rhombohedral GeI₃ (space group R3̄, No. 148), at 4 GPa
functional: PBE0
calculated minimum vertical band gap: 3.306 eV

P (space group R-3m), started as C2/m
functional: PET-OMat-S (machine-learned potential)
remark: doubtful: it includes the strain energy of another functional's geometry
structural energy difference relative to the R3̄m form: -0.01 meV/atom

Nb3Co2NiSi3 (space group P3m1), -1% uniaxial strain along [0001]
functional: DFT-PBEsol
589 nm reflectivity: 52.90 %
refractive index at a wavelength of 589 nm: 4.842
imaginary refractive index (589 nm): 2.645
refractive index at a wavelength of 193 nm: 1.432
imaginary refractive index (193 nm): 2.625

Gd2S3-type Y₂O₃ (space group Pnma, No. 62)
functional: AK13
calculated minimum vertical band gap: 3.791 eV
measured: Y2O3 (Ia-3): band gap = 5.6 eV (approximate value)

rhombohedral Ga₇NAs₆ (space group R3m, No. 160)
functional: PET-OMat-S (machine-learned potential)
K0: 62 GPa

TiAg (space group R-3m)
functional: DFT-HSE06
heat of formation: 0.27 eV atom⁻¹
measured: TiAg (P4/nmm): formation enthalpy = -3.199 kJ/mol (powder, direct synthesis calorimetry)

orthorhombic PdFe₇ (space group Pmmm, No. 47)
functional: rVV10
lowest optical phonon frequency at Γ (imaginary shown as negative): 82.15 1/cm

SrCu2O3 (space group Cmmm), +1.2% shear strain between [001] and [010]
functional: vdW-DF
electronic density of states near the Fermi level (within about 0.2 eV): 0.315 states/eV per atom

cubic Bi₂BaO₄ (space group Fd3̄m, No. 227)
functional: DFT-PBEsol
directionally averaged hole effective mass (harmonic mean): 2.104 m_e

MnAu5 (space group C2/m)
functional: DFT-r2SCAN
heat of formation: -0.16 eV atom⁻¹

orthorhombic PdAg₂O₂ (space group Immm, No. 71), -1% biaxial strain in the (010) plane
functional: DFT-PBEsol
E(ε) − E(0): 1.362 meV/atom
mean biaxial stress (tension positive): -1.519 GPa

tetragonal GeSb₂Te₄ (space group I4̄m2, No. 119)
functional: PBE0-1/3
remark: doubtful
calculated minimum vertical band gap: 1.085 eV

monoclinic VTeS (space group P2/m, No. 10), spins alternating (010) planes
functional: r2SCAN+D3(BJ)
electronic density of states near the Fermi level (within about 0.4 eV): 0.585 states/eV per atom
spin polarisation in the vicinity of the Fermi level: 3.25 %
largest atomic spin magnetic moment: 1.252 μ_B
ΔE with respect to the FM-initialized state: 8.29 meV per V atom

monoclinic Y₄Si₅Ge (space group C2/m, No. 12)
functional: DFT-r2SCAN
heat of formation: -0.73 eV atom⁻¹

PdMn (space group P4/mmm)
functional: WC
remark: doubtful: the run may have ended in a false, metastable or unconverged electronic or spin state
electronic density of states near the Fermi level (within about 0.4 eV): 0.544 states/eV per atom
largest atomic spin magnetic moment: 3.621 μ_B
measured: PdMn (CuAuI type, P4/mmm): ordered moment = 4.4 μB (for Mn, 298 K, neutron diffraction)

HfTiVTe6 (space group P3m1), +1.6% biaxial strain in the (0001) plane
functional: rev-vdW-DF2
net magnetic moment μ: 0.14 μ_B/atom